- InAl2B2BiSb4 (Imm2): r2SCAN meta-GGA volume 26 Å³ per atom
- ordered TiTaS0.5Se3.5 (P3m1): rev-vdW-DF2 density of states within about 0.4 eV of the Fermi level 0.441 states/eV per atom
- antifluorite Rb2O (Fm-3m): GW (G0W0 from HSE06) computed band gap 3.2 eV
- IrPd3 (Pm-3m): HSE06 hybrid DFT formation energy 0.1 eV per atom
- HgLi2Se4Si (Ama2): DFT (PBEsol) formation energy -0.7 eV per atom
- Mn2Sb3 (R-3c): PET-OMat-S (machine-learned potential) (remark: without LO-TO splitting) highest zone-center phonon frequency 238 cm⁻¹
- AuBa (Pm-3m): BEEF-vdW volume 33 Å³ per atom [observed: AuBa (Pnma): volume 32.83 Å³/atom (diffraction)]
- Cl3PbRb (R-3c): r2SCAN meta-GGA mean electron effective mass 0.49 electron masses